Calculated properties

r2SCAN+SOC predicts that Nb7Ru (Im-3m) (uniaxial [001] strain of +3%) has a cell volume per atom of 17.5 Å3/atom.

PBEsol gives Pt7Al (Fm-3m) (uniaxial [111] strain of +2%) a cell volume per atom of 14.9 Å3/atom.

rMS-RPBEl gives Y2NiAl4Si2 (I4/mmm) a cell volume per atom of 18.2 Å3/atom.

r2SCAN+rVV10+SOC gives CsHg (P-1) a cell volume per atom of 44.5 Å3/atom.

SevenNet-l3i5 (machine-learned potential) gives HgZrF6 (P-31c) a cell volume per atom of 18.1 Å3/atom.

PET-MAD-S 1.6 (machine-learned potential) gives VPd7 (I4/mmm) (+1% biaxial strain parallel to (110)) a cell volume per atom of 14.8 Å3/atom.

r2SCAN predicts that Nb2TaMo6 (C2/m) (uniaxial [100] strain of -4.5%) has a cell volume per atom of 16.1 Å3/atom.

PBEsol predicts that Cr2MoVN4 (P-6m2) (-1.5% biaxial strain parallel to (0001)) has a cell volume per atom of 8.3 Å3/atom.

r2SCANh gives Pb2MgSTeSe (Cm) a cell volume per atom of 27.7 Å3/atom.

PBEsol gives Sc5HfN5 (C2/m) (pressurized to 6 GPa) a cell volume per atom of 11.9 Å3/atom.

r2SCAN predicts that In2Ga2Al3As7 (R3m) has a cell volume per atom of 24.4 Å3/atom.

In experiments on unstrained SiC (P3m1), the volume is 10.33 Å³/atom (diffraction). MEAM (force field) gives 36H-SiC (-1.5% biaxial strain parallel to (0001)) a cell volume per atom of 10.1 Å3/atom.

r2SCAN+D3(BJ) gives TiV3SSe7 (Pm) a cell volume per atom of 20.3 Å3/atom.

r2SCAN gives Cs2RbAsF6 (Fm-3m) a cell volume per atom of 20.9 Å3/atom.

PBEsol predicts that Hf3NbCN3 (Amm2) has a cell volume per atom of 11.4 Å3/atom.

PBEsol+U predicts that PtGe3SSe3 (Cm) has a cell volume per atom of 22.1 Å3/atom.

MACE-MPA-0 (machine-learned potential) gives Ti2TaMo5 (P4_2/mmc) a cell volume per atom of 16.1 Å3/atom.

MACE-MPA-0 (machine-learned potential) predicts that Mg2ZrCu4Ge (P4/mmm) has a cell volume per atom of 15.8 Å3/atom.

r2SCAN predicts that Nb2V3Mo (R-3m) has a cell volume per atom of 15.6 Å3/atom.

When PbHfS3 (Pnma) is measured, the volume is 23.40 Å³/atom (diffraction). MACE-MPA-0 (machine-learned potential) predicts that PbHfS3 (R-3) has a cell volume per atom of 25.2 Å3/atom.

PBEsol predicts that NbP2 (C2/m) (+2% biaxial strain parallel to (001)) has a cell volume per atom of 16.0 Å3/atom.

r2SCAN+D3(BJ) predicts that C4H9NO4Te (Pc) has a cell volume per atom of 10.3 Å3/atom.

r2SCAN gives Ir2Ni4In2C (P4/mmm) a cell volume per atom of 12.9 Å3/atom.

PET-OMAD-S (machine-learned potential) predicts that Nb4SiC3 MAX phase has a cell volume per atom of 12.4 Å3/atom.

PBEsol predicts that Au2In2Sn (P3m1) has a cell volume per atom of 23.8 Å3/atom.

When C8H8N4O2 (P21/c) at ambient pressure is measured, the volume is 8.95 Å³/atom (100 K, diffraction). r2SCAN+D3(BJ) gives C8H8N4O2 (P2_1/c) (pressurized to 1 GPa) a cell volume per atom of 8.2 Å3/atom.

HSEsol gives SrAg2Al2 (P4/nmm) a cell volume per atom of 21.6 Å3/atom.

PBEsol gives GePb2 (P-3m1) a cell volume per atom of 27.5 Å3/atom.

r2SCAN gives W2MoSiC4 (P3m1) a cell volume per atom of 12.1 Å3/atom.

r2SCAN gives LaRh2O6 (P-31m) (+2.4% biaxial strain parallel to (10-10)) a cell volume per atom of 13.6 Å3/atom.

PBEsol gives MoCr5AlGa (Pmm2) a cell volume per atom of 12.3 Å3/atom.

WC predicts that Pb2BiNbO6 (C2/m) has a cell volume per atom of 15.1 Å3/atom.